{"compound": "3C-germanium carbide", "method": "r2SCAN", "conduction-band effective mass [mₑ]": 0.32}
{"compound": "tetragonal Ge1 Hf2", "space_group": "#140", "method": "r²SCAN-L", "remark": "doubtful: it includes the strain energy of another functional's geometry", "formation energy [eV/atom]": -0.64}
{"compound": "hexagonal Ba1 Ni1 S3", "space_group": "#194", "method": "HSE06", "remark": "doubtful", "calculated bandgap energy [eV]": 0.68}
{"compound": "orthorhombic Ag2 Hf1 Pd2 Rh2 Zr1", "space_group": "#47", "system": "1 + 1 superlattice", "method": "PET-OMAD-S (machine-learned potential)", "bulk modulus B [GPa]": 176}
{"compound": "Nb2ZrTiSi4", "space_group": "Pm", "method": "r2SCAN", "D_calc [g/cc]": 5.772, "mean nearest-neighbour distance [Å]": 2.517, "lattice parameter a [Å]": 5.101, "lattice parameter b [Å]": 3.723, "unit cell dimension c [Å]": 6.625, "interaxial angle β in the conventional cell [°]": 90.70}
{"compound": "Ta3Nb3GaPt", "space_group": "R-3", "system": "2 + 2 superlattice", "method": "vdW-DF-cx", "electronic DOS in a window of about ±0.4 eV centered on the Fermi energy [states/eV per atom]": 1.116}
{"compound": "NbS2H", "system": "sheet", "method": "HSE06+D3", "calculated direct gap E_g,dir [eV]": 3.651}
{"compound": "tetragonal Cu6 Li1 Pd1", "space_group": "#129", "system": "2 + 2 superlattice", "method": "PBEsol", "Debye characteristic temperature from elastic data [K]": 358.6}
{"compound": "A15 V3Sn", "expt.": "volume = 14.99 Å³/atom (diffraction)", "method": "SevenNet-0 (machine-learned potential)", "volume per atom [Å³ per atom]": 15.3}
{"compound": "tetragonal Co3 Ni1", "space_group": "#123", "method": "PBEsol+DMFT", "maximum long-time d-shell magnetic moment in the paramagnetic phase [μ_B]": 0.805, "largest equal-time local magnetic moment of any d shell [μ_B]": 1.616, "quasiparticle mass renormalisation": 2.197}
{"compound": "hexagonal Ag1 In2 Ni1", "space_group": "#187", "method": "HSE06", "electronic DOS in a window of about ±0.4 eV centered on the Fermi energy [states/eV per atom]": 0.384}
{"compound": "monoclinic Ag1 Au1 Ti2", "space_group": "#10", "system": "4 + 4 superlattice", "method": "v2-sregTM", "net magnetic moment μ [μB per atom]": 0.54}
{"compound": "monoclinic Fe2 Ge1 Mn2 Sc4 Si3", "space_group": "#6", "system": "2 + 2 superlattice", "method": "HSE06", "electronic DOS in a window of about ±0.4 eV centered on the Fermi energy [states/eV per atom]": 0.325, "spin polarization near E_F [%]": -38.60, "maximum local spin moment [μ_B]": 3.943}
{"compound": "trigonal H1 In1 Sn1 Sr1", "space_group": "#156", "method": "SevenNet-l3i5 (machine-learned potential)", "bulk modulus B [GPa]": 32}
{"compound": "tetragonal Ru3 Ti4 W1", "space_group": "#123", "method": "HSE06", "bulk modulus B [GPa]": 232}
{"compound": "tetragonal Ir2 Ni1 Pt1", "space_group": "#119", "method": "r²SCAN+rVV10", "electronic DOS in a window of about ±0.4 eV centered on the Fermi energy [states/eV per atom]": 1.080}